Calculated properties

optB88-vdW gives rock salt HfN a volume of 12 Å³ per atom. Experiment gives it a volume of 11.53 Å³/atom (diffraction).

DFT-PBE gives GePd3Pt3Si2 (space group P-62m, hexagonal) (+2.4% biaxial strain parallel to (0001)) a volume of 15 Å³ per atom.